Computed values

We ran r²SCAN+SOC on As substituting for Sb in chalcopyrite ZnSiSb2 (1 of 32 replaced) (remark: doubtful: it includes the strain energy of another functional's geometry) and found that its substitution energy is -0.33 eV.

We ran HSE06 on rhombohedral ScBi2InO6 [R3] and found that its calculated widest gap near the Fermi level is 4.316 eV and its calculated gap between filled and empty levels is 4.316 eV.

When a neutral missing Nb atom in cubic NbCo4Ni [F-43m] (relative to the pure elements, supercell of 24 atoms) is calculated with HSE06 (remark: doubtful: it includes the strain energy of another functional's geometry), the defect formation energy is 1.56 eV.

When undoped Cd5SeTe4 (alloy, F-43m) is measured, the band gap is 1.43 eV (photoluminescence). We ran HSE06 on As substituting for Te (site 2 of 2) in Cd5SeTe4 [I-4m2] (1 in 12) (remark: doubtful: the k-mesh, or the interpolation on it, may be too coarse) and found that its calculated widest gap near the Fermi level is 1.260 eV.